First-principles data

## AlCu (R-3m)
DFT-PBE results
cell volume per atom: 13.8 Å³/atom
experiment: AlCu (C2/m): volume 14.03 Å³/atom (diffraction)

## ordered NaIn0.5Ga0.5 (F-43m)
DFT (r2SCAN) results
theoretical energy gap: 0.00 eV

## A-type Lu2O3 (P-3m1)
GW (G₀W₀@PBE) results
remark: doubtful
theoretical energy gap: 4.25 eV
experiment: Lu2O3 (cubic, Ia-3): band gap 5.8 eV

## Y3Ni7C2 (P63/mmc)
DFT-PBE results
cell volume per atom: 13.2 Å³/atom

## ordered Na1.5Li1.5Bi (P3m1)
HSE06@PBE results
theoretical energy gap: 0.63 eV

## CoHg5O6 (P3m1)
CHGNet 0.3.0 (machine-learned potential) results
remark: doubtful: it relaxed to a cell whose proportions differ from the given one's by over 8%
Hill shear modulus: 12.74 GPa
E_Hill: 36.65 GPa
elastic stiffness coefficient c11: 109.1 GPa
elastic stiffness coefficient c12: 91.72 GPa
elastic stiffness coefficient c13: 87.83 GPa
elastic stiffness coefficient c33: 133.8 GPa

## magnesium tin nitride (MgSnN2) (R3m)
DFT-PBE results
cell volume per atom: 14.5 Å³/atom

## In3AlN2Sb2 (Cmm2), at 2 GPa
DFT (r2SCAN) results
density of states within about 0.2 eV of the Fermi energy: 0.240 states/eV per atom

## KMgAs (P63mc)
DFT-PBEsol results
cell volume per atom: 32.4 Å³/atom

## alpha-PbO2-type tin(IV) oxide
DFT-PBEsol results
highest zone-center phonon frequency of the computed cell: 713.0 cm⁻¹

## TiSeTe, sheet
DFT (r2SCAN) results
average in-plane Young's modulus of the sheet: 65.35 N/m

## Sr4SbNbO8 (C2/m)
SevenNet-l3i5 (machine-learned potential) results
remark: without LO-TO splitting
highest-frequency Γ mode without LO–TO splitting: 605 cm⁻¹